DFT results

Within hybrid DFT (HSE06), C15H11Cl2NOS (P-1) is found to have a computed minimum direct band gap of 4.43 eV and a computed band-gap energy (incl. SOC) of 4.38 eV.

Fr2AuOH (P21/m) was studied in hybrid DFT (HSE06), where its computed minimum direct band gap equals 3.09 eV, its computed band-gap energy (incl. SOC) equals 2.67 eV and its computed smallest same-k valence-to-conduction gap with SOC equals 3.01 eV.

Within hybrid DFT (HSE06), the sodium lithium rhenium oxide Na3Li2ReO6 (C2/m) is found to have a computed minimum direct band gap of 3.76 eV, a computed band-gap energy (incl. SOC) of 3.60 eV and a computed smallest same-k valence-to-conduction gap with SOC of 3.67 eV.

Within DFT (r2SCAN), strontium diazenide (SrN2) (P4_2/mnm) is found to have a computed minimum direct band gap of 0.54 eV.

Within hybrid DFT (HSE06), Sr2AgOsO6 (P-1) is found to have a computed minimum direct band gap of 0.18 eV.

LiTlPaSe3 (P21/m) was studied in hybrid DFT (HSE06), where its computed minimum direct band gap equals 2.25 eV.

NaBe2AsH2 (P2_1/m) was studied in hybrid DFT (HSE06), where its computed minimum direct band gap equals 3.62 eV and its computed band-gap energy (incl. SOC) equals 3.35 eV.

Ag2Co2GeO6 (C2/m) was studied in hybrid DFT (HSE06), where its computed minimum direct band gap equals 3.53 eV and its computed band-gap energy (incl. SOC) equals 3.00 eV.

Within hybrid DFT (HSE06), the francium potassium hydride FrK2H3 (P-3m1) is found to have a computed minimum direct band gap of 3.26 eV, a computed band-gap energy (incl. SOC) of 3.23 eV and a computed smallest same-k valence-to-conduction gap with SOC of 3.23 eV.

Gd2(CN2)NBr (Cmmm) was studied in hybrid DFT (HSE06), where its computed minimum direct band gap equals 2.76 eV.

Within hybrid DFT (HSE06), Na2MgP2O7 (R32) is found to have a computed minimum direct band gap of 6.18 eV and a computed band-gap energy (incl. SOC) of 6.17 eV.

Within r2SCAN+rVV10, Cs3Ac3PaS8 (R-3m) is found to have a computed minimum direct band gap of 0.64 eV and a computed band-gap energy (incl. SOC) of 0.51 eV.

Within hybrid DFT (HSE06), the thallium magnesium manganese bromide TlMgMnBr5 (C2/c) is found to have a computed minimum direct band gap of 4.72 eV and a computed band-gap energy (incl. SOC) of 4.43 eV.

Within hybrid DFT (HSE06), Fr5IBr4 (Immm) is found to have a computed minimum direct band gap of 4.50 eV, a computed band-gap energy (incl. SOC) of 4.23 eV and a computed smallest same-k valence-to-conduction gap with SOC of 4.27 eV.

BaFe2(PO4)2 (P3_121) was studied in hybrid DFT (HSE06), where its computed minimum direct band gap equals 3.61 eV. Measurements on BaFe2(PO4)2 (R-3) find an optical gap of 1.5 eV (optical spectroscopy).

CsZn2In2F7 (R32) was studied in hybrid DFT (HSE06), where its computed minimum direct band gap equals 2.97 eV and its computed band-gap energy (incl. SOC) equals 2.23 eV.

the rubidium lithium lead fluoride Rb2LiPbF6 (R-3m) was studied in hybrid DFT (HSE06), where its computed minimum direct band gap equals 2.78 eV, its computed band-gap energy (incl. SOC) equals 2.69 eV and its computed smallest same-k valence-to-conduction gap with SOC equals 2.78 eV.

Within r2SCAN+rVV10, C16H17NO2S (P21) is found to have a computed minimum direct band gap of 4.10 eV.

αII-vanadyl phosphate was studied in r2SCAN+rVV10, where its computed minimum direct band gap equals 2.41 eV.

Rb2Cd3(SO4)3(OH)2·2H2O (Cmc2_1) was studied in hybrid DFT (HSE06), where its computed minimum direct band gap equals 5.28 eV and its computed band-gap energy (incl. SOC) equals 5.22 eV.

Within hybrid DFT (HSE06), the sodium zinc gallium fluoride NaZnGaF6 (P-31c) is found to have a computed minimum direct band gap of 7.55 eV and a computed band-gap energy (incl. SOC) of 7.51 eV.

Within hybrid DFT (HSE06), Na2CuMnF8 (C2/m) is found to have a computed minimum direct band gap of 4.34 eV.

Within hybrid DFT (HSE06), the calcium cadmium nitride Ca2CdN2 (I4/mmm) is found to have a computed minimum direct band gap of 1.72 eV and a computed band-gap energy (incl. SOC) of 0.85 eV.

C16H28CoN10O10 (P-1) was studied in hybrid DFT (HSE06), where its computed minimum direct band gap equals 4.72 eV.

Within GW (G₀W₀@r2SCAN), the silver tin phosphide Ag3SnP7 (P2_1/m) is found to have a computed minimum direct band gap of 1.14 eV, a spectral weight of the quasiparticle peak at the VBM of 0.76, a Z factor at the conduction band edge of 0.78, a computed band-gap energy (incl. SOC) of 0.98 eV and a computed smallest same-k valence-to-conduction gap with SOC of 1.14 eV.

Within hybrid DFT (HSE06), RbNaHfCl6 (P-31c) is found to have a computed minimum direct band gap of 5.84 eV, a computed band-gap energy (incl. SOC) of 5.75 eV and a computed smallest same-k valence-to-conduction gap with SOC of 5.75 eV.

Cs2HgZnF6 (Fm-3m) was studied in DFT (r2SCAN), where its computed minimum direct band gap equals 2.33 eV and its computed band-gap energy (incl. SOC) equals 2.28 eV.

TmPtSb (F-43m) was studied in hybrid DFT (HSE06) (remark: 4f levels left out), where its computed minimum direct band gap equals 0.61 eV.

Within hybrid DFT (HSE06), Bi6O8S (R-3) is found to have a computed minimum direct band gap of 3.18 eV, a computed band-gap energy (incl. SOC) of 2.64 eV and a computed smallest same-k valence-to-conduction gap with SOC of 2.95 eV.

Within hybrid DFT (HSE06), the rubidium barium uranium sulfide Rb2Ba3US6 (C2/m) is found to have a computed minimum direct band gap of 2.86 eV.

LaOSe (Cmce) was studied in hybrid DFT (HSE06), where its computed minimum direct band gap equals 2.27 eV and its computed band-gap energy (incl. SOC) equals 1.38 eV.

the sodium thallium tin bromide Na2TlSnBr6 (R3) was studied in hybrid DFT (HSE06), where its computed minimum direct band gap equals 0.77 eV and its computed band-gap energy (incl. SOC) equals 0.58 eV.